[DFT-r2SCAN] cubic Pt8Si3 (No. 221): atomic volume = 15.9 Å3/atom
[DFT-PBE] alpha-triphosphorus pentanitride (No. 15): atomic volume = 12.6 Å3/atom; vs expt.: P3N5 (Imm2): volume = 9.25 Å³/atom (diffraction)
[DFT-r2SCAN] orthorhombic BeLi3F5 (No. 31): atomic volume = 9.3 Å3/atom
[DFT-HSE06] Ba3PtC2 (R-3): atomic volume = 35.7 Å3/atom
[DFT-r2SCAN] rhombohedral Al2CuY (No. 166): atomic volume = 17.9 Å3/atom
[DFT-PBE] tetragonal Ir7V9 (No. 139): atomic volume = 13.9 Å3/atom
[HSE06+D3] LuBi3O4Se2 (Cm): atomic volume = 18.3 Å3/atom
[DFT-r2SCAN] Sr2Pt (Fm-3m): atomic volume = 33.1 Å3/atom
[r2SCAN+rVV10] hexagonal Th2GdAs2Te (No. 194): atomic volume = 27.9 Å3/atom
[DFT-r2SCAN] cubic AlOsMnCr (No. 216): atomic volume = 13.7 Å3/atom
[r2SCAN+U] monoclinic ArFeF4 (No. 14): atomic volume = 17.7 Å3/atom
[r2SCAN+D3] rhombohedral (H3O)MgF3·6H2O (No. 146): atomic volume = 8.2 Å3/atom
[DFT-r2SCAN] Lu2Ru3Cd (P63/mmc): atomic volume = 18.3 Å3/atom
[DFT-HSE06] Lu2WO6 (Aea2): atomic volume = 12.7 Å3/atom; vs expt.: Lu2WO6 (P2/c): volume = 11.96 Å³/atom (300 K, diffraction)
[DFT (LDA)] monoclinic SnTl2Te2 (No. 8): atomic volume = 30.4 Å3/atom
[r2SCAN+rVV10] KLuHf2O6 (C2/m): atomic volume = 16.0 Å3/atom
[DFT-r2SCAN] hexagonal CrBeLa3S7 (No. 173): atomic volume = 22.4 Å3/atom
[DFT-r2SCAN] orthorhombic BaCsBr3 (No. 62): atomic volume = 40.6 Å3/atom
[DFT-r2SCAN] tetragonal Pb6TlPd (No. 87): atomic volume = 29.1 Å3/atom
[DFT-r2SCAN] LaOBr (P4/nmm): atomic volume = 21.8 Å3/atom; vs expt.: volume = 21.31 Å³/atom (diffraction)
[r2SCAN+U+rVV10] rhombohedral thallium nickelate (No. 146): atomic volume = 10.7 Å3/atom; vs expt.: TlNiO3 (P21/c): volume = 10.66 Å³/atom (diffraction)
[DFT-r2SCAN] tetragonal Pt2Ni5Co (No. 123): atomic volume = 11.9 Å3/atom
[DFT-PBE] MnPtZn2 (Fm-3m): atomic volume = 14.3 Å3/atom
[r2SCAN+U] monoclinic RuNi2Li3O6 (No. 12): atomic volume = 8.8 Å3/atom
[r2SCAN+U+rVV10] tetragonal VCrRb2Cl6 (No. 87): atomic volume = 24.7 Å3/atom
[DFT-r2SCAN] rhombohedral BaNi2As2O8 (No. 148): atomic volume = 12.9 Å3/atom; vs expt.: volume = 12.82 Å³/atom (diffraction)
[DFT-r2SCAN] rhombohedral RuAg2SbO6 (No. 148): atomic volume = 13.3 Å3/atom
[DFT-r2SCAN] Mn2TlP2 (I4/mmm): atomic volume = 20.7 Å3/atom
[DFT-r2SCAN] tetragonal Au2EuP2 (No. 139): atomic volume = 19.4 Å3/atom
[r2SCAN+U] tetragonal MoHfBa2O6 (No. 123): atomic volume = 14.1 Å3/atom
[r2SCAN+rVV10] cubic lead indium tantalate (No. 225): atomic volume = 13.7 Å3/atom
[r2SCAN+rVV10] PbLuO2Br (Cmcm): atomic volume = 19.2 Å3/atom